DFT results

- Al3GaN3P (Amm2), at 1.5 GPa: DFT-r2SCAN cell length a 3.283 angstrom, b-axis length 6.680 angstrom, lattice parameter c 9.204 angstrom, mass density 3.680 g/cm³, mean nearest-neighbour (NN) spacing 1.977 angstrom, smallest first-neighbour distance of aluminum 1.930 angstrom
- LaTaSi (P4/nmm): DFT-r2SCAN (remark: doubtful) near-Fermi-level density of states (DOS, window half-width ≈ 0.2 eV) 0.585 states/eV per atom
- ordered La2Se1.5S0.5Po (Cm): DFT-r2SCAN longitudinal sound speed in the polycrystalline material 3.501 km/s, transverse elastic wave velocity in the polycrystal 1.778 km/s, θ_D from the mean sound velocity 184.5 K
- CuLi2P (F-43m): PET-OMat-S (machine-learned potential) (remark: without LO-TO splitting) top zone-centre optical mode 428 cm-1
- BaRh2GeAs (I4mm): vdW-DF2 atomic volume 23.9 A^3/atom
- SnMgNa2Se4 (I-4), at 1 GPa: DD-r2SCANH computed bandgap energy 3.54 eV
- Fe6BGe2 (P-62m): DFT-r2SCAN magnetic moment 1.53 μB per atom
- LaTi2Si4 (I4/mmm): PET-OMat-S (machine-learned potential) frequency of the lowest Γ-point optical mode (negative values denote imaginary frequencies) 45.18 cm-1
- CuNiRu2 (R-3m): r2SCAN+rVV10 near-Fermi-level density of states (DOS, window half-width ≈ 0.2 eV) 1.185 states/eV per atom, average Fermi velocity 3.367 10⁵ m/s
- YHfB4 (P6/mmm), 1 + 1 superlattice: DFT-HSE06 near-Fermi-level density of states (DOS, window half-width ≈ 0.4 eV) 0.180 states/eV per atom, G_H 215.3 GPa, E_VRH 482.2 GPa, elastic stiffness c11 518.3 GPa, elastic stiffness c12 44.43 GPa, elastic stiffness c13 91.59 GPa
- Ru3W (Pm-3m): PBEsol+DMFT max. long-lived d moment (PM state) 0.138 Bohr magnetons, largest instantaneous d-shell moment m_inst 1.556 Bohr magnetons, mass enhancement m*/m 1.173
- manganese niobate (C2/m): DFT-PBEsol formation energy from the elements -2.40 eV atom⁻¹
- RhAg2Ga (P4/mmm): DFT-r2SCAN in-plane ρλ product 16.28 10⁻¹⁶ Ω m², ρ_0λ along c 35.39 10⁻¹⁶ Ω m²
- Nb2NiAl3 (P63/mmc): DFT-PBEsol formation energy from the elements -0.52 eV atom⁻¹
- Cu2LiSi (Fm-3m), at 15 GPa: DFT-r2SCAN atomic volume 10.5 A^3/atom [measured: Cu2LiSi (Fm-3m) at ambient pressure: volume 12.04 Å³/atom (diffraction)]
- CuLaSi (P63/mmc): DFT-PBEsol frequency of the lowest Γ-point optical mode (negative values denote imaginary frequencies) 81.76 cm-1
- GaAlBaB2O7 (R3): SevenNet-0+D3(BJ) (machine-learned potential) highest zone-center phonon frequency of the computed cell 1261 cm-1
- KSrCO3F (P-6m2): AM05 atomic volume 16.2 A^3/atom [measured: volume 16.07 Å³/atom (293 K, diffraction)]
- AlHg2AgTe4 (I-42m): DFT-HSE06 atomic volume 33.0 A^3/atom
- FeTaO4 (I-4m2), -1.2% biaxial strain in the (001) plane: r2SCAN0 highest spin magnetic moment among all atomic sites 4.247 Bohr magnetons [measured: unstrained FeTaO4 (P42/mnm): ordered moment 2.96 μB (for Fe, 77 K)]
- lanthanum niobate (I41/a), -3% uniaxial strain parallel to [001]: DFT-PBEsol strain energy E_s 5.257 meV/atom, uniaxial tensile stress (negative in compression) -4.102 GPa
- yttrium pyrogermanate (C2/m): DFT (LDA) atomic volume 13.4 A^3/atom [measured: Y2Ge2O7 (P41212): volume 13.02 Å³/atom (diffraction)]
- WNbGeC3 (P3m1): r2SCAN+rVV10 atomic volume 13.0 A^3/atom
- Ga2Al2AsBi3 (P3m1): PET-OMat-S (machine-learned potential) (remark: without LO-TO splitting) top zone-centre optical mode 286 cm-1